Calculated properties

Crystal  Symmetry  Case  Theory  Result  measured
HgP2  R3m, rhombohedral  -  rev-vdW-DF2  Hill-averaged shear modulus GH 16.22 GPa; Young's modulus (Voigt–Reuss–Hill average) 41.37 GPa; C11 110.0 GPa; C12 21.13 GPa; C13 8.27 GPa  -
MnCo3Ga2  P-3m1, trigonal  +2.4% uniaxial strain along [1-100]  DFT-PBEsol  density of states within about 0.4 eV of the Fermi energy 0.672 states/eV per atom; spin polarisation in the vicinity of the Fermi level 36.32 %; maximum spin magnetic moment on a single atom 2.809 μB; E_strain 3.973 meV atom⁻¹; uniaxial stress (tension positive) 4.860 GPa  -
Cu2RhAl3  P4/mmm, tetragonal  -  PET-OMAD-S (machine-learned potential)  formation energy from the elements -0.51 eV per atom  -
Ga8Te5Se3  Pm, monoclinic  Pm order with 36% unlike pairs  PET-OMat-S+D3(BJ) (machine-learned potential)  bulk modulus B0 27 GPa  -
C7H3F2As  P21/m  at 2 GPa  DFT (LDA)  electron effective mass m* 2.10 m_e  -
Cd4HgZnS6  P3m1, trigonal  -  DFT-HSE06  calculated Eg (direct) 1.748 eV  -
Ti3V2  R-3m, rhombohedral  -  MACE-MPA-0 (machine-learned potential)  C44 28.76 GPa; polycrystalline Poisson's ratio ν (Hill average) 0.359; isotropic aggregate VP 5.250 km/s; polycrystalline transverse sound velocity 2.464 km/s; Debye temperature from elastic wave velocities 332.5 K  Ti3V2 (alloy, Im-3m): Debye temperature 258.5 K (calorimetric, low-temperature normal-state C/T against T^2)
Lu2AsTe  P-6m2  -  PET-OMAD-S (machine-learned potential)  cell volume per atom 25.0 Å3/atom  -
CrAu2  Pnma, orthorhombic  at 12 GPa  DFT-r2SCAN  density of states within about 0.4 eV of the Fermi energy 0.490 states/eV per atom; maximum spin magnetic moment on a single atom 3.689 μB  -
Rh8Ge  I4/mmm, tetragonal  +3% biaxial strain in the (110) plane, other dimensions held  DFT-r2SCAN  mean NN distance 2.695 Å; smallest first-neighbour distance of germanium 2.706 Å; longest Ge–X distance (X = first-shell neighbor) 2.824 Å  -
Ga2AlN2As  P3m1  -  DFT-PBEsol  density of states within about 0.2 eV of the Fermi energy 0.154 states/eV per atom  -
La2FeAlO6  P4/mmm, tetragonal  -  HISS  magnetic moment per atom 0.50 μB per atom  -
B5AlN4P2  R3, rhombohedral  -  DFT-HSE06  calculated Eg (direct) 3.637 eV  -
rhombohedral perovskite LaCuO3  -  -3% uniaxial strain along [0001]  DFT-HSE06  density of states within about 0.2 eV of the Fermi energy 0.163 states/eV per atom  -
Li4HF3  Pm-3m, cubic  -  DFT-HSE06  cell volume per atom 8.1 Å3/atom  -
LaYBiO2  P4/mmm, tetragonal  -  MACE-MPA-0 (machine-learned potential)  cell volume per atom 22.0 Å3/atom  -
GaBi3Se2Te4  Imm2, orthorhombic  -  DFT-r2SCAN  density of states within about 0.2 eV of the Fermi energy 0.490 states/eV per atom  -
InAlP2  P-4m2, tetragonal  -  PBE0@PBE  calculated energy band gap 2.90 eV  Al0.5In0.5P (alloy, F-43m): smallest direct gap 2.61 eV (film, 6e+17 carriers per cm³, p-type cladding layer in laser structure, photoreflectance)
Fe2Pd3Ni3  Pmmm, orthorhombic  -  DFT-PBEsol  density of states within about 0.2 eV of the Fermi energy 0.803 states/eV per atom; spin polarisation in the vicinity of the Fermi level -61.61 %; Hill-averaged shear modulus GH 91.04 GPa; Young's modulus (Voigt–Reuss–Hill average) 238.5 GPa; maximum spin magnetic moment on a single atom 3.067 μB; spin-orbit-induced magnetic anisotropy energy (positive for an easy axis) 0.017 meV atom⁻¹  -
LaTaN2O  P3_221, trigonal  -  AM05  formation energy from the elements -2.18 eV per atom  -
LiCaCl3  Cmc2_1, orthorhombic  -  r²SCAN+D3(BJ)  calculated Eg (direct) 6.111 eV  -
carbon disulphide  Pnma, orthorhombic  at 1.5 GPa  HSE06+D3  longest S–X distance (X = first-shell neighbor) 1.540 Å; relative volume variation -19.57 %  -
Ru3Ir4Co  Amm2, orthorhombic  +3% uniaxial strain along [100], other dimensions held  DFT-PBEsol  density of states within about 0.2 eV of the Fermi energy 1.127 states/eV per atom; E_strain 20.57 meV atom⁻¹; uniaxial stress (tension positive) 15.79 GPa  -
TiFe4Ir  F-43m, cubic  -2.4% uniaxial strain along [001]  vdW-DF-cx  magnetic moment per atom 1.09 μB per atom  -
Sn4Se3Te  -  sheet, +1.5% biaxial strain in its plane  SCAN+rVV10  directional harmonic mean hole mass ⟨1/mh*⟩⁻¹ 0.238 m_e  -
La2Rh4FeAs3  P-4m2  -  PET-OMat-S (machine-learned potential)  Hill-averaged shear modulus GH 51.93 GPa; Young's modulus (Voigt–Reuss–Hill average) 137.8 GPa; C11 193.0 GPa; C12 89.48 GPa; C13 107.5 GPa; C33 198.0 GPa  -
Ba2Au2Sn  C2/c, monoclinic  -  SevenNet-0 (machine-learned potential)  formation energy from the elements -0.78 eV per atom  -
IrRh6Cd  P4/mmm, tetragonal  on the lattice of IrRh6Zn  DFT-r2SCAN  mean NN distance 2.648 Å; ⟨dNN⟩ (Cd site, 12-fold coordination) 2.726 Å  -
NiGa2P3  Cm, monoclinic  -  PET-OMat-S (machine-learned potential)  formation energy from the elements -0.23 eV per atom  -
CaNbNO2  I4/mcm  -  DFT-r2SCAN  calculated density 4.870 g/cc; mean NN distance 2.108 Å; unit-cell parameter a 5.474 Å; c lattice constant 8.147 Å; ⟨dNN⟩ (Nb site, 6-fold coordination) 2.023 Å  -
Al3GaO4  C2  +1% biaxial strain in the (001) plane  DFT-PBEsol  cell volume per atom 13.1 Å3/atom  -
Sr4TaVN2O6  Amm2, orthorhombic  -  DFT-r2SCAN  absorption edge at α = 10 μm⁻¹ 2.679 eV; reflectance at 589 nm 19.84 %; n(589 nm) 2.591; 589 nm extinction coefficient 0.183; n(193 nm) 1.984; 193 nm extinction coefficient 1.158  -